Computed values

B1 CdTe | PBE+D3(BJ) | calculated electronic band gap 0.00 eV [expt.: CdTe (F-43m): band gap = 1.44 eV]
CoCu [P4/mmm] | optB88-vdW | magnetic moment 0.81 μ_B/atom
ordered Ta0.75Nb0.25C (110) [#123], 6.7 Å film | GGA-PBE | E_surf 1.54 J/m²
Sr2CuO3 [Immm], (001) surface, 12.7 Å film | r²SCAN (remark: doubtful) | electronic density of states near the Fermi level (within about 0.2 eV) 0.113 states/eV per atom
ordered PtSe0.25S1.75 [#156], nanosheet, 2 layers | PBE+D3(BJ) | nearest-neighbor distance averaged over all atoms 2.398 angstrom | thickness between the outermost atoms 7.509 angstrom | average layer-to-layer distance 4.842 angstrom
ordered Sn2Si0.5Ge0.5C2 [#82] | r²SCAN (remark: doubtful: it includes the strain energy of another functional's geometry) | formation energy referenced to the I-4 phases of Si5C4Ge and Sn5C4Ge 23.27 meV atom⁻¹
AgGaNBr [#160] | PET-OMat-S (machine-learned potential) | atomic volume 17.8 A^3/atom
ordered W0.5Mo0.5S1.5Se0.5 [#8], nanosheet, 3 layers | PBE+D3(BJ) (remark: doubtful) | conduction band minimum below the vacuum level 5.09 eV
LiYNCl [R3m], neutral N vacancy, 28-atom cell | GGA-PBE | M_tot per cell 0.999 μ_B | largest single-site spin moment (m_max) 0.122 μ_B
Ti2VCN2 [#156] | LDA | calculated electronic band gap 0.00 eV
Bi2Se3 (100) [#62], 11.7 Å film | LDA | valence band maximum below the vacuum level 5.48 eV
KF (001) [#225], 16.3 Å film | PBE+D4 | valence band maximum below the vacuum level 5.91 eV [expt.: KF (Fm-3m): ionisation energy = 10.44 eV (photoelectric threshold)]
Ag2Se [P212121], (100) surface, 4.5 Å film | revPBE | calculated electronic band gap 1.42 eV [expt.: bulk Ag2Se (P212121): band gap = 0.08 eV (293 K)]
BeNi, thin film exposing the (110) face, about 11 Å thick, with Ti for the outermost Be | GGA-PBEsol | vacuum work function 3.52 eV
FeMo2Ni2 [#12] | LAK (remark: not the ground state) | calculated electronic band gap 0.00 eV
wurtzite MgTe [P63mc] | GGA-PBEsol | atomic volume 33.3 A^3/atom [expt.: volume = 32.42 Å³/atom (diffraction)]
Al3NP2 [C222], O substituting for N, 1 in 4 | r²SCAN (remark: doubtful: it includes the strain energy of another functional's geometry) | ΔE_sub -1.14 eV
Al2PAs [R3m], (11-20) surface, 5.9 Å film | PW91 (remark: doubtful: it includes the strain energy of another functional's geometry) | E_surf 0.85 J/m²
BaAg4Sb2 [#166] | GGA-PBEsol | a-axis lattice constant 4.709 angstrom | c 25.95 angstrom
SnPbGe2 [#115], P_{Ge}, 12.5% P | AM05 | electronic density of states near the Fermi level (within about 0.4 eV) 0.187 states/eV per atom
TiCoNiSi6 [#107] | PET-OMat-S (machine-learned potential) | atomic volume 14.2 A^3/atom
Bi2O2Te [#139] | GGA-PBEsol | D(EF) 0.038 states/eV per atom
Ta2NbC3 [#139], V_{Nb}^{0}, 30-atom cell, from the pure elements | SevenNet-0 (machine-learned potential) | defect formation energy 3.11 eV
Sb2S3 [R-3m], sheet, 3 layers | PBE+D3(BJ) | cleavage energy Ecl 0.35 J/m²